{"formula": "NaMn2P2", "sg": "I4/mmm", "xc": "DFT-r2SCAN", "cell volume per atom [Å3/atom]": 17.3}
{"formula": "Zr2Ir6B", "sg": "Fm-3m", "xc": "DFT-r2SCAN", "density ρ [g cm⁻³]": 17.01, "E_compound − E_competing phases [meV per atom]": -131, "atomisation energy per atom [eV atom⁻¹]": 7.59, "density of states at the Fermi level [per eV per atom]": 0.36}
{"formula": "Co2O3", "sg": "C2/m", "xc": "r²SCAN+U+rVV10", "magnetic moment per atom [μB per atom]": 0.00}
{"formula": "CaC2-type KO2", "xc": "DFT-r2SCAN", "cell volume per atom [Å3/atom]": 16.5, "experiment": "volume 18.16 Å³/atom (diffraction)"}
{"formula": "Hf4Zr2Ni3", "sg": "I4/mcm", "xc": "DFT-PBE", "computed VBM–CBM gap [eV]": 0.00}
{"formula": "KYSe2", "sg": "P6_3/mmc", "xc": "DFT-r2SCAN", "density ρ [g cm⁻³]": 4.08, "E_compound − E_competing phases [meV per atom]": 6, "atomisation energy per atom [eV atom⁻¹]": 4.56}
{"formula": "Ba2FeTaO6", "sg": "Fm-3m", "xc": "r²SCAN+U", "bulk modulus B0 [GPa]": 167}
{"formula": "KCoF4", "sg": "C2/m", "xc": "r²SCAN+U", "density ρ [g cm⁻³]": 3.13}
{"formula": "Be2VF6", "sg": "P-1", "xc": "r²SCAN+U", "density ρ [g cm⁻³]": 2.87, "E_compound − E_competing phases [meV per atom]": 55}
{"formula": "Na2GeTeO6", "sg": "R3", "xc": "DFT-r2SCAN", "computed Eg^dir [eV]": 3.95}
{"formula": "Mg2Si", "sg": "P31m", "xc": "DFT-PBE", "ΔEf [eV atom⁻¹]": 0.00, "experiment": "Mg2Si (cubic, Fm-3m): formation enthalpy -63.59 kJ/mol"}
{"formula": "KAlMo2O8", "sg": "P-3m1", "xc": "DFT-HSE06", "computed VBM–CBM gap [eV]": 5.60}